DFT results

At the HSE06@PBE level, monoclinic selenium (P21/c) (-0.5% biaxial strain in the (001) plane) shows a calculated E_g (direct) of 1.955 eV. When unstrained Se (β, P21/c) is measured, the band gap is 1.74 eV.
According to HSE06, MgSnCSe (R3m) (-2.4% uniaxial strain along [11-20], other dimensions held) has a calculated E_g (direct) of 0.177 eV.
According to RPBE+D3, zinc selenide (ZnSe) has a calculated E_g (direct) of 1.445 eV. When it is measured, the band gap is 2.8 eV (0 K).
At the HSE06@PBE level, ordered Hg0.125Zn0.875Se0.125Te0.875 (Pm) (-1% uniaxial strain along [001]) shows a calculated E_g (direct) of 1.353 eV.
At the r2SCAN level, O3-sodium cobalt oxide (+0.8% uniaxial strain along [1-100]) shows a calculated E_g (direct) of 1.805 eV.
According to HSE06, a 2D slab of Sc2BiSbSe4Te2 has a calculated E_g (direct) of 1.947 eV.
At the LDA level, Ga3B2N5 (I-4m2) (+4.5% shear strain between [001] and [110]) shows a calculated E_g (direct) of 2.949 eV.
According to PBE0@PBE, ordered Al1.5Ga0.5S3 (R3) has a calculated E_g (direct) of 3.820 eV.
At the WC level, aluminum arsenide (AlAs) (-1.5% uniaxial strain along [111]) shows a calculated E_g (direct) of 1.802 eV. Experiment gives unstrained AlAs (zincblende, F-43m) a smallest direct gap of 3.02 eV (300 K, earlier measurement quoted from literature).
At the HSE06 level, the lanthanum yttrium aluminum oxide LaYAl2O6 (I-42m) (-1.5% uniaxial strain along [001]) shows a calculated E_g (direct) of 5.319 eV.
According to PBE0@PBE, ordered Sn0.25Ge0.75S (Pm) has a calculated E_g (direct) of 2.483 eV. When Sn0.25Ge0.75S (Pnma) is measured, the smallest direct gap is 1.43 eV (nanostructure, diffuse reflectance).
According to revPBE, rutile titanium dioxide (-1% biaxial strain in the (001) plane) has a calculated E_g (direct) of 1.849 eV. Experiment gives unstrained TiO2 (rutile, P42/mnm) a smallest direct gap of 3.2 eV.